| Formula | Symmetry | System | Method | Result | lab value |
|---|---|---|---|---|---|
| (0001)-oriented rhombohedral Sb2Te2S surface | No. 166 | - | the study of adsorption in HSE06+D4 (starting from r²SCAN+rVV10's structures) | E_ads of CO (HSE06+D4) -0.11 eV | - |
| rhombohedral In4SnSe8 | No. 160 | - | r²SCAN+rVV10 | modulus of elasticity in shear 16 GPa; modulus of elasticity in tension 44 GPa | - |
| rock-salt HgTe | Fm-3m | neutral Hg vacancy | r²SCAN+rVV10 | total magnetic moment difference (cell with one vacancy minus perfect cell) 0.00 μB | - |
| α-BeSO4 | - | - | HSE06 hybrid DFT | calculated minimum direct energy gap 9.56 eV | - |
| Fe3Se4 | C2/m | - | r2SCAN meta-GGA | total magnetic moment per atom 0.00 μB per atom | saturation moment per atom 0.1286 μB (powder, experimental value quoted from Lambert-Andron 1969) |
| HSiAsO3 | Pnma | - | r²SCAN+D4 | area-normalized exfoliation energy 15.4 meV/Å^2 | - |
| (321)-oriented cubic Zr6PtSn surface | No. 200 | - | r2SCAN meta-GGA | E_vac − E_F 3.57 eV | - |
| Ag3SbTe3 | Pnma | - | r²SCAN+rVV10 | ΔE_f -0.06 eV/atom | - |
| monoclinic Rb16K7CuRh8Cl48 | No. 8 | - | HSEsol | cell volume per atom 31.7 A^3/atom | - |
| trigonal Ag3TeS | No. 147 | - | r²SCAN+rVV10 | ΔE_f -0.06 eV/atom | - |
| Hg2CdZnS4 | I-42m | - | r2SCAN meta-GGA | formation energy of the most stable exchange antisite pair -0.01 eV | - |
| pyrochlore Y2Ti2O7 | Fd-3m | - | HSE06 hybrid DFT | calculated electronic band gap 4.55 eV | - |